DFT-LDA predicts that Tl2AsPF8 (space group C2) has an atomic volume of 16.8 Å³ per atom.
r2SCAN+D3(BJ)-ATM predicts that monoclinic PTaO4 (space group Cm, no. 8) has an atomic volume of 13.4 Å³ per atom.
r²SCAN gives VMo3Cu4Al4 (space group I4mm) an atomic volume of 13.9 Å³ per atom.
HISS+SOC predicts that orthorhombic K2AuBr2Cl2 (space group Cmmm, no. 65) has an atomic volume of 32.2 Å³ per atom.
HSE12s gives cubic ordered Hf0.5Ti0.5W2 (space group F-43m, no. 216) an atomic volume of 17.6 Å³ per atom.
PET-OMat-S+D3(BJ) (machine-learned potential) gives tetragonal ordered AgIn0.5Al0.5Te2 (space group I-4, no. 82) an atomic volume of 31.7 Å³ per atom.
PET-OMAD-S (machine-learned potential) gives rhombohedral ordered Sc0.5In0.5N (space group R-3m, no. 166) (+1.5% isotropic strain within the (0001) plane) an atomic volume of 12.1 Å³ per atom.
r2SCAN+D3(BJ)-ATM predicts that orthorhombic V3C4 (space group Immm, no. 71) has an atomic volume of 7.9 Å³ per atom.
r2SCAN+rVV10 gives rhombohedral boron monosulfide an atomic volume of 13.7 Å³ per atom.
optB88-vdW gives hexagonal TaRu3 (space group P63/mmc, no. 194) an atomic volume of 14.8 Å³ per atom.
WC predicts that tetragonal ordered Ge0.125Si0.875 (space group P-4m2, no. 115) (-4.5% uniaxial strain parallel to [001]) has an atomic volume of 20.1 Å³ per atom.
r²SCAN predicts that monoclinic BeZn2Te3 (space group Cc, no. 9) has an atomic volume of 26.4 Å³ per atom.
Experimentally, unstrained BaSb2O6 (P-31m) has a volume of 15.59 Å³/atom (294 K, diffraction). vdW-DF-C09 gives BaSb2O6 (space group P4/mmm) (-2% biaxial strain in the (001) plane) an atomic volume of 14.6 Å³ per atom.
r²SCAN predicts that BaPdZn2Si (space group I4mm) has an atomic volume of 20.6 Å³ per atom.
HSE predicts that Hf3Ni6Zn2Ga (space group Immm) has an atomic volume of 13.8 Å³ per atom.
r²SCAN gives YZrSb (space group P4/nmm) an atomic volume of 25.5 Å³ per atom.
PBEsol+D3(BJ) predicts that orthorhombic Cd3STe2 (space group Imm2, no. 44) has an atomic volume of 30.1 Å³ per atom.
r²SCAN predicts that monoclinic K2H2SSe (space group Pm, no. 6) has an atomic volume of 24.5 Å³ per atom.
GGA-PBEsol predicts that triclinic RbICl (space group P-1, no. 2) has an atomic volume of 39.8 Å³ per atom.
AM05 predicts that rhombohedral Li4ZnN2 (space group R-3m, no. 166) has an atomic volume of 10.4 Å³ per atom.
GGA-PBEsol gives tetragonal LuCoIrGe2 (space group I-4m2, no. 119) (-0.75% isotropic strain within the (001) plane) an atomic volume of 15.8 Å³ per atom.
Experiment gives Ca2P2O7 (P41) a volume of 12.27 Å³/atom (diffraction). r²SCAN gives monoclinic dicalcium pyrophosphate (space group C2/m, no. 12) an atomic volume of 13.0 Å³ per atom.
DFT-LDA gives tetragonal ordered Sn0.5Ge0.5Se0.5Te0.5 (space group P4mm, no. 99) (at 1.5 GPa) an atomic volume of 25.4 Å³ per atom.
r²SCAN predicts that tetragonal InGa3Al2N6 (space group P-4m2, no. 115) has an atomic volume of 11.7 Å³ per atom.
r2SCAN+SOC gives WVN (space group C2/m) an atomic volume of 11.3 Å³ per atom.
rVV10 predicts that trigonal ZrTaNb2N4 (space group P3m1, no. 156) has an atomic volume of 11.4 Å³ per atom.
GGA-PBEsol predicts that Hf3Te2Se (space group R32) has an atomic volume of 21.4 Å³ per atom.
HSE predicts that cubic Zr6RhNi (space group Pm-3, no. 200) has an atomic volume of 19.6 Å³ per atom.
GGA-PBEsol gives orthorhombic FrPtH (space group Cmcm, no. 63) an atomic volume of 25.9 Å³ per atom.
GFN1-xTB (tight binding) predicts that tetragonal BeCu2Cl4 (space group I-42m, no. 121) (at 16 GPa) (remark: doubtful: it relaxed to a cell whose proportions differ from the given one's by over 8%) has an atomic volume of 15.5 Å³ per atom.
GGA-PBEsol predicts that Au4SbPBi2 (space group I-4) has an atomic volume of 24.7 Å³ per atom.
DFT-LDA gives LaRh3Al2 (space group P6/mmm) an atomic volume of 16.7 Å³ per atom.